Compound	Space group	Case	Functional	Result	measured
Al6As5Sb	C222, orthorhombic	P = 3 GPa	HSE06	theoretical smallest direct gap 1.806 eV	-
Al2InSc3N6	P-3m1, trigonal	-	PET-OMAD-S (machine-learned potential)	bulk modulus K 217 GPa	-
AsSeCl	P3m1, trigonal	ε_biax = +3% in the (0001) plane	revM11	theoretical smallest direct gap 5.827 eV	-
Hg5SSeTe3	R3m, rhombohedral	uniaxial strain ε = -1% along [0001]	PBEsol	strain-induced change in total energy 0.553 meV/atom; longitudinal stress in uniaxial tension (+) or compression (−) -0.562 GPa	-
CdMg5S5Se	P3m1	-	r2SCAN	mass per unit volume 2.761 g/cm³; average nearest-neighbor distance 2.467 Å; lattice parameter a 4.066 Å; c 19.87 Å; average Mg-site bond length (4 nearest neighbors) 2.481 Å	-
Zn2BaP2	P-3m1, trigonal	-	PET-OMat-S (machine-learned potential)	volume per atom 22.7 Å^3/atom	Zn2BaP2 (I4/mmm): volume 21.37 Å³/atom (diffraction)
Zn6CuV	P4/mmm, tetragonal	-	HSE06	bulk modulus K 105 GPa	-
PdPt2LaSi2	P-3m1, trigonal	-	PBEsol	bulk modulus K 150 GPa	-